Calculated properties

alpha-germanium monoselenide in No. 62, 2D slab, thickness of 2 layers / HSE06@PBE / electron affinity 3.33 eV; vs experiment: GeSe (Pnma): electron affinity 4.27 eV (ionisation energy less the band gap)
magnesium metasilicate(001) surface in No. 12, 22.2 Å thick film / LDA / electron affinity 3.97 eV
C in Fd-3m, (110) surface, 6.3 Å film, hydrogen-capped / HSE06@PBE / electron affinity 0.85 eV
InGa2AlP4(010) surface in No. 8, 9.8 Å thick film / LDA / electron affinity 4.14 eV
NaLaOSe(11-20) surface in No. 160, 16.0 Å thick film / PBE+D3 / electron affinity 1.74 eV
Cd6Te5Se(10-10) surface in No. 157, 20.8 Å thick film / PBEsol / electron affinity 4.41 eV
W2MoS6, sheet / TPSS / electron affinity 4.14 eV
tetragonal barium dioxide(110) surface, 16.0 Å thick film / r2SCAN / electron affinity 0.62 eV
ordered Ga0.5Al0.5P(11-20) surface in No. 156, 9.6 Å thick film / LDA / electron affinity 4.06 eV
4H-carborundum(10-10) surface in No. 186, H-terminated 5.4 Å slab / HSE06@PBE / electron affinity 1.52 eV
R-niobia(100) surface, 6.4 Å thick film / PBEsol / electron affinity 4.03 eV; vs experiment: Nb2O5 (phase not stated): electron affinity 4.33 eV
cadmium hafnate(001) surface in No. 12, 21.2 Å thick film / r2SCAN / electron affinity 3.39 eV
alpha-lead difluoride(010) surface, 9.6 Å thick film / PBEsol / electron affinity 1.96 eV
2H-copper(I) gallium oxide(11-20) surface in No. 194, 7.4 Å thick film / HSEsol / electron affinity 3.60 eV
cubic dimagnesium silicide(110) surface, 11.2 Å thick film / PBE / electron affinity 3.71 eV
hexagonal germanium oxide(0001) surface, 7.7 Å thick film / PW91 / electron affinity 5.73 eV